r2SCAN gives Sc6Ru5In (space group Immm) a K0 of 137 GPa.
r2SCAN+rVV10 predicts that KZr2Te4 (space group R-3m) has an elastic shear modulus of 22 GPa and a tensile modulus of 55 GPa.
r2SCAN+rVV10 gives Cu2HgSnTeSe3 (space group Cm) an E_form of -0.27 eV per atom.
BEEF-vdW, on RPBE's structures gives the (11-20) surface of Hf6NiGa2 (space group P-62m) an E_ads(H) from BEEF-vdW of -1.08 eV, an E_ads(Cl) from BEEF-vdW of -3.00 eV and a hydrogen adsorption energy minus chlorine adsorption energy with the BEEF-vdW functional of 1.92 eV.
the study of doping limits (r2SCAN, against HSE06's band edges) gives ordered ZnSe0.875S0.125 (space group F-43m) an E_CBM − E_pin for n-type doping of -0.12 eV, a p-type doping limit above the VBM of -0.45 eV and a lower of the n-type and p-type doping limits of -0.45 eV.
As measured, CrF3 (R-3c) has a formation enthalpy of -266 kcal/mol, or -2.884 eV/atom (298 K). r2SCAN+rVV10 gives CrF3 (space group R-3c) an E_form of -3.13 eV per atom.
r2SCAN+rVV10, for its lowest face gives Sc5PS4 (space group Immm) an E_surf of 0.87 J m-2 and a WF of 2.90 eV.
RPBE predicts that the PrAg8Al4 (100) surface (space group I4/mmm) has an energy of hydrogen adsorption with the revised Perdew–Burke–Ernzerhof (RPBE) functional of -0.15 eV.
r2SCAN predicts that Mn2CoAl (space group F-43m) has a K0 of 106 GPa.
Experimentally, Ti3Ni4 (R-3) has a volume of 13.03 Å³/atom (293 K, diffraction). r2SCAN gives Ti3Ni4 (space group R-3) an atomic volume of 12.8 Å³/atom.
r2SCAN+rVV10 predicts that Sr2Sc2Sn2O (space group I4/mmm) has a mass density of 4.93 g/cm3, an E_hull (compound itself excluded from the hull) of -43 meV/atom, a cohesive energy of the solid of 4.73 eV per atom and a density of states at the Fermi energy of 0.05 per eV per atom.
PBEsol gives HfZr4N4 (space group I4/m) an elastic shear modulus of 123 GPa and a tensile modulus of 313 GPa.
r2SCAN gives NdNiSn (space group Pnma) an elastic shear modulus of 35 GPa and a tensile modulus of 92 GPa.
r2SCAN+rVV10 predicts that Nb2MoO6 (space group P21/c) has a mass density of 6.11 g/cm3, an E_hull (compound itself excluded from the hull) of 34 meV/atom, a cohesive energy of the solid of 6.68 eV per atom and a density of states at the Fermi energy of 0.07 per eV per atom.
the study of doping limits (r2SCAN, against HSE06's band edges) predicts that AgZn2AlO4 (space group I-42m) has an E_CBM − E_pin for n-type doping of 0.23 eV and a p-type doping limit above the VBM of 0.91 eV.
r2SCAN gives the (20-21) surface of GdNi5 (space group P6/mmm) a work function of 3.88 eV.